[HSE06] MnRu4Pb3 (space group I4/mmm), +1.6% biaxial strain in the (001) plane, other dimensions held: net magnetic moment = 0.00 μB/atom
[rev-vdW-DF2+SOC] MnO4 (space group P2/m), spins alternating (100) planes: net magnetic moment = 0.00 μB/atom
[mBEEF] Mn3Cu (space group Pmmn) (remark: doubtful): net magnetic moment = 0.78 μB/atom
[OFR2] Co7Mn (space group I4/mmm): net magnetic moment = 1.93 μB/atom
[LDA] CoFeV2 (space group P4/mmm), on the lattice of Ti2FeCo: net magnetic moment = 0.63 μB/atom
[HSEsol] Cu4NiRu5 (space group P3m1): net magnetic moment = 0.38 μB/atom
[vdW-DF-cx] Y2CoMnO6 (space group R-3): net magnetic moment = 0.40 μB/atom
[PBEsol] dicobalt boride (Co2B) (space group I4/mcm), at 5 GPa: net magnetic moment = 0.57 μB/atom; vs expt.: Co2B (I4/mcm): net moment 0.54 μB/atom (at a low temperature, by magnetometry, on a single crystal)
[HISS] VLaSrO4 (space group Cmmm): net magnetic moment = 0.29 μB/atom
[r²SCAN] Ti2Co3Ni2Al3 (space group P4mm), at 4 GPa (remark: doubtful: the cells may be in different spin or electronic states, so their differences needn't come from the stated change): net magnetic moment = 0.17 μB/atom
[MS1] L12 Pd3Fe (space group Pm-3m), spins alternating (111) planes: net magnetic moment = 0.00 μB/atom; vs expt.: Pd3Fe (Cu3Au type, Pm-3m): saturation moment per atom 1 μB (approximate value)
[HSE06] Hg2Mn2SeTe3 (space group Cm): net magnetic moment = 1.25 μB/atom